Simulation summary

Calculations on orthorhombic BiCa$_2$InS$_5$ in #36 with PET-MAD-S 1.6 (machine-learned potential) yield a volume of 24 Å^3/atom.

With r2SCAN, we obtain for orthorhombic NP$_5$Rb$_2$ in #69 (remark: doubtful) a CBM effective mass of 1.00 m0.

Experimentally, SrFeO3 (Pm-3m) has a saturation moment per atom of 0.7 μB (in a saturating field, 4 K, pulsed-field magnetization along [111]). Calculations on perovskite strontium ferrate(IV) with PBEsol+SOC yield a magnetization M of 0.7 Bohr magnetons per atom.

Calculations on BeAg2PbTe4 in I-42m with HSE06 yield a volume of 31 Å^3/atom.